Calculated properties

ferberite (FeWO4) [P2/c], (001) surface, 9.8 Å film; r2SCAN; largest spin moment on one atom 3.532 μB
Br5Cs2FRe(1 0 0) slab [I4mm, #107], 7.5 Å film; HISS (remark: not the ground state); electron affinity 3.5 eV
Cu9NiPt2 [Cmmm, #65], neutral vacancy on the Cu sublattice (V_Cu) (site 3 of 4), 24-atom cell; rMS-RPBEl; density of states within about 0.4 eV of the Fermi level 0.654 states/eV per atom
AgAlHg2S4(1 0 0) slab [I-42m, #121], 8.6 Å film; PBEsol; surface energy 0.4 J/m2
Mg2SSe4Zn3(0 1 0) slab [Cm, #8], 8.1 Å film; HSE06; calculated band gap 3.4 eV
Co6Ti5Zn [Immm, #71]; r2SCAN; density of states within about 0.4 eV of the Fermi level 0.424 states/eV per atom; spin polarisation near the Fermi level 71.01 %; shear modulus (Hill average) 94.21 GPa; Young's modulus (Hill average) 237.1 GPa; largest spin moment on one atom 1.232 μB; Poisson's ratio (Hill average) 0.258
Ta3Mn3Co3Al2Ga [Imm2]; PBEsol; formation energy -0.4 eV/atom
Bi2O6S [C2/c, #15], vanadium substituting for S, 1 in 4; HSE06; calculated widest gap near the Fermi level 3.543 eV; calculated gap between filled and empty levels 0.000 eV
CrLa2O6(0 0 1) slab [C2/c, #15], 4.0 Å film; r²SCAN+rVV10; calculated smallest direct gap 2.820 eV [observed: bulk CrLa2O6 (C2/c): band gap = 2.39 eV (powder, diffuse reflectance absorption edge)]
Si8Ti3V [C2, #5], Ga substituting for Si (Ga_Si) (site 5 of 6), 1 in 24; r2SCAN; density of states within about 0.4 eV of the Fermi level 0.318 states/eV per atom
tetragonal barium molybdate(VI), Pt substituting for Mo (Pt_Mo), 1 in 4; HSE06; lattice constant c 12.84 Å; mean distance from the doped site to its 4 nearest neighbours 1.829 Å; change in volume per atom -0.651 %
CoPd2(1 0 0) slab [C2/m, #12], 19.4 Å film; r2SCAN; density of states within about 0.2 eV of the Fermi level 0.764 states/eV per atom; spin polarisation near the Fermi level -67.62 %; largest spin moment on one atom 2.276 μB
BaIn2O4 [I4_1/amd, #141], P substituting for O (P_O), 1 in 16; r2SCAN (remark: doubtful); substitution energy 4.8 eV
NaSmTe2(11-20) slab [R-3m, #166], 4.5 Å film; PBEsol+SOC; density of states within about 0.2 eV of the Fermi level 2.426 states/eV per atom; largest spin moment on one atom 5.291 μB; largest orbital moment on one atom, in size 2.025 μB
Ir8In [I4/mmm], (100) surface, 8.2 Å film; r2SCAN; mean distance to the nearest neighbour 2.634 Å; distance between the film's outermost nuclei 6.621 Å; shortest distance between two atoms 2.609 Å
Al4AsP3 [Amm2, #38], neutral vacancy on the P sublattice (V_P) (site 2 of 4), 32-atom cell, from the pure elements; SevenNet-0 (machine-learned potential); formation energy 3.7 eV
HgMgS2(0 1 0) slab [Cm, #8], 3.8 Å film; HSE06 (remark: doubtful: it includes the strain energy of another functional's geometry); surface energy 0.3 J/m2
Cd2S2TeZn [P3m1, #156]; r²SCAN+D3(BJ); formation energy -0.7 eV/atom
AlAs8Ga4In3 [Amm2, #38], neutral vacancy on the Ga sublattice (V_Ga), 32-atom cell, from the pure elements; r2SCAN; formation energy 3.6 eV
AgGeMg2Te4 [I-42m, #121], Si substituting for Ge (Si_Ge), 1 in 5; LDA; density of states within about 0.4 eV of the Fermi level 0.249 states/eV per atom
chalcopyrite zinc germanium diarsenide [I-42d, #122], Cr substituting for Ge (Cr_Ge), 1 in 8; r2SCAN; substitution energy 0.8 eV
Al5BaZn2 [Immm, #71]; PET-MAD-S 1.6 (machine-learned potential) (remark: without LO-TO splitting); highest zone-center phonon 365 cm-1
Au4CuGa(0 1 0) slab [Cmmm, #65], 5.4 Å film; vdW-DF-C09; calculated band gap 0.0 eV
LaScSe2 [R-3m], (11-20) surface, 4.0 Å film; HSE06; calculated band gap 0.0 eV
GaPtSi [F-43m, #216], Sb substituting for Si (Sb_Si), 1 in 8; PBEsol; substitution energy 0.5 eV
Rh2As2TeSe [P21]; HSE06; density 8.418 g/cm³; mean distance to the nearest neighbour 2.475 Å; lattice constant a 6.051 Å; lattice constant b 6.054 Å; lattice constant c 6.055 Å; β of the conventional cell 90.80 °
Ba3Bi2O9Sc [P-3m1, #164], neutral Sc-on-Ba antisite defect (Sc_Ba) (site 2 of 2), 30-atom cell, from the pure elements; r2SCAN; formation energy 0.8 eV
AsGa3PSb [P-4m2, #115], neutral P self-interstitial (P_i), 24-atom cell, from the pure elements; r²SCAN+D3(BJ) (remark: doubtful: it includes the strain energy of another functional's geometry); formation energy 2.6 eV
CdHg3S2Te2(11-20) slab [R3m, #160], 10.9 Å film; LDA; electron affinity 4.8 eV
Ga3InP3Sb [Pm, #6], neutral vacancy on the Ga sublattice (V_Ga) (next to 4 P), 32-atom cell; mTASK; calculated widest gap near the Fermi level 1.179 eV; calculated gap between filled and empty levels 0.000 eV
Ta3Pt5 [Cmmm]; r2SCAN; lattice constant a 8.013 Å; lattice constant b 8.110 Å; lattice constant c 3.926 Å; density 19.77 g/cm³; mean distance to the nearest neighbour 2.784 Å; mean distance from Ta to its 12 nearest neighbours 2.826 Å
AlIn2Pt2 [Cm, #8]; HSE06; volume 19 Å³/atom